DFT results

Task: estimate the GGA-PBEsol result for Au2AgZn (R-3m).
Answer: resistivity times mean free path, ρλ (mean over directions) 9.473 10⁻¹⁶ Ω m², resistivity times mean free path, ρλ (in the basal plane) 9.537 10⁻¹⁶ Ω m², resistivity times mean free path, ρλ (along c) 9.347 10⁻¹⁶ Ω m², Poisson's ratio (Hill average) 0.407, longitudinal speed of sound in a polycrystal 3.517 km/s and transverse speed of sound in a polycrystal 1.390 km/s

Task: estimate the HSE result for Mg2Sr (I41/amd).
Answer: calculated band gap 0.00 eV

Q: What does SOGGA give for Fr2ZnH4 (I4/mmm, #139)?
A: The volume is 17.8 Å³ per atom.

Task: estimate the r²SCAN result for ordered Cs1.5Rb0.5Te (P-4m2, #115).
Answer: formation energy -1.23 eV per atom

Q: What does PET-OMat-S (machine-learned potential) give for Ca2CuNiGe2 (P-4m2, #115) (remark: without LO-TO splitting)?
A: The highest zone-center phonon frequency is 219 cm⁻¹.

Q: What does GGA-PBEsol give for HfSnO4 (Pmmm, #47)?
A: The volume is 12.4 Å³ per atom.

Q: What does r²SCAN give for WPt2Ni (I4/mmm, #139) (on the lattice of WRu2Ni)?
A: The net magnetic moment is 0.00 μB per atom.

Q: What does rVV10 give for Hf2ZrTiN4 (P4mm, #99) (remark: doubtful: it includes the strain energy of another functional's geometry)?
A: The formation energy is -1.74 eV per atom.

Task: estimate the r2SCAN+rVV10 result for MgScPtCu (F-43m, #216).
Answer: volume 16.2 Å³ per atom

When unstrained AlSb (F-43m) is measured, the volume is 28.86 Å³/atom (diffraction).
Task: estimate the PET-OMat-S (machine-learned potential) result for AlSb (F-43m) (-1% uniaxial strain along [111]).
Answer: volume 30.0 Å³ per atom

Task: estimate the PET-OMAD-S (machine-learned potential) result for NbAl2C2 (R-3m).
Answer: elastic constant C44 38.56 GPa, Poisson's ratio (Hill average) 0.286, longitudinal speed of sound in a polycrystal 7.358 km/s, transverse speed of sound in a polycrystal 4.027 km/s and elastic Debye temperature 587.8 K

Experimentally, MgSe (zinc blende, F-43m) has a band gap of 4.05 eV (300 K).
Q: What does RS-DDH give for wurtzite MgSe (P63mc)?
A: The calculated band gap is 4.24 eV.